DFT results

* B3 beryllium sulphide: DFT-PBEsol (remark: without LO-TO splitting) highest optical phonon frequency at Γ 579 1/cm
* Ag₄HfS₂Se₂ (space group P4̄2₁m): SevenNet-0 (machine-learned potential) (remark: without LO-TO splitting) highest optical phonon frequency at Γ 340 1/cm
* SnO (stannous oxide), 2D sheet, under an in-plane biaxial strain of +4%: DFT-r2SCAN (remark: without LO-TO splitting) highest optical phonon frequency at Γ 507 1/cm
* Cu2Ga2S3Se (space group C2): PET-MAD-S 1.6+D3(BJ) (machine-learned potential) (remark: without LO-TO splitting) highest optical phonon frequency at Γ 346 1/cm
* GeWO5 (space group Pmm2): CHGNet 0.3.0 (machine-learned potential) (remark: without LO-TO splitting) highest optical phonon frequency at Γ 963 1/cm
* La₂O₂Se (lanthanum oxyselenide) (space group P3̄m1), -3% equibiaxial strain in (0001), other strain components zero: DFT-PBE (remark: without LO-TO splitting) highest optical phonon frequency at Γ 384 1/cm
* Ge₂MgN₄Sn (space group Cm): MACE-MPA-0+D3(BJ) (machine-learned potential) (remark: without LO-TO splitting) highest optical phonon frequency at Γ 803 1/cm
* AuCuSn₂ (space group Imm2): PET-OMat-S (machine-learned potential) (remark: without LO-TO splitting) highest optical phonon frequency at Γ 213 1/cm
* PbSb2O6 (space group P-31m): DFT-r2SCAN (remark: without LO-TO splitting) highest optical phonon frequency at Γ 659 1/cm
* C (carbon), 2D sheet, under an in-plane biaxial strain of +2.4%: rSCAN (remark: without LO-TO splitting) highest optical phonon frequency at Γ 1469 1/cm
* HfSSe (space group P3m1), -4.5% uniaxial strain along [0001]: PBE+D3(BJ) (remark: without LO-TO splitting) highest optical phonon frequency at Γ 306 1/cm
* CsCu₃S₂ (space group P3̄m1), -3% uniaxial strain parallel to [11̄00]: DFT-PBE (remark: without LO-TO splitting) highest optical phonon frequency at Γ 416 1/cm
* Be₂Ge (space group Fm3̄m), biaxial ε_∥ = +0.75%, (110) plane: MACE-MPA-0 (machine-learned potential) (remark: without LO-TO splitting) highest optical phonon frequency at Γ 397 1/cm
* N₂NbZr (space group P6̄m2), biaxial ε_∥ = +1.5%, (0001) plane: DFT-PBE (remark: without LO-TO splitting) highest optical phonon frequency at Γ 616 1/cm
* AgGaO₆V₂ (space group P4/mmm): PET-OMat-S (machine-learned potential) (remark: without LO-TO splitting) highest optical phonon frequency at Γ 621 1/cm
* ordered Sc₀.₂₅Ga₀.₂₅Al₀.₅N (space group P4̄2m): DFT-PBEsol (remark: without LO-TO splitting) highest optical phonon frequency at Γ 699 1/cm
* Al₃AsP₂ (space group I4̄m2): DFT-PBEsol (remark: without LO-TO splitting) highest optical phonon frequency at Γ 436 1/cm
* Li₇O₆Ti (space group R3): SevenNet-0 (machine-learned potential) (remark: without LO-TO splitting) highest optical phonon frequency at Γ 652 1/cm
* ordered Sc₀.₅Al₀.₅N (space group P3m1), under 20 GPa pressure: DFT-PBE (remark: without LO-TO splitting) highest optical phonon frequency at Γ 742 1/cm
* CoNiPd (space group P3m1): SevenNet-0 (machine-learned potential) (remark: without LO-TO splitting) highest optical phonon frequency at Γ 271 1/cm
* ReO3-type tungsten(VI) oxide, biaxial ε_∥ = -0.75%, (110) plane: DFT-PBE (remark: without LO-TO splitting) highest optical phonon frequency at Γ 597 1/cm
* BaCdAsF (space group P4/nmm): DFT-PBEsol (remark: without LO-TO splitting) highest optical phonon frequency at Γ 250 1/cm
* InS (indium monosulfide), 2D sheet: DFT-PBEsol (remark: without LO-TO splitting) highest optical phonon frequency at Γ 292 1/cm
* Sn2SSe (space group R-3m), on the lattice of Pb2SSe: DFT-PBE (remark: without LO-TO splitting) highest optical phonon frequency at Γ 159 1/cm
* ordered Sn₀.₅Ge₀.₅O (space group P4/nmm), biaxial ε_∥ = +1.5%, (001) plane: DFT (LDA) (remark: without LO-TO splitting) highest optical phonon frequency at Γ 538 1/cm
* GeMgO₃Zn (space group P3m1): SevenNet-0 (machine-learned potential) (remark: without LO-TO splitting) highest optical phonon frequency at Γ 559 1/cm
* ScAlO₃ (scandium aluminate) (space group Cc): MACE-MPA-0 (machine-learned potential) (remark: without LO-TO splitting) highest optical phonon frequency at Γ 756 1/cm
* PtS₄Sn (space group P3̄m1): PET-OMAD-S+D3(BJ) (machine-learned potential) (remark: doubtful: it relaxed to a cell whose proportions differ from the given one's by over 8%; without LO-TO splitting) highest optical phonon frequency at Γ 339 1/cm
* AgCuInIr (space group Pmmm): SevenNet-0 (machine-learned potential) (remark: without LO-TO splitting) highest optical phonon frequency at Γ 184 1/cm
* ordered ZnCl₁.₅Br₀.₅ (space group P6̄m2): PET-OMAD-S+D3(BJ) (machine-learned potential) (remark: without LO-TO splitting) highest optical phonon frequency at Γ 311 1/cm
* δ-TiCu (space group P4/mmm): DFT-r2SCAN (remark: without LO-TO splitting) highest optical phonon frequency at Γ 240 1/cm
* 2H-SnS2 (space group P-3m1): PBE+D3(BJ) (remark: without LO-TO splitting) highest optical phonon frequency at Γ 331 1/cm; vs measured: highest zone-centre phonon = 339 cm⁻¹ (single crystal, room-temperature far-infrared reflectivity)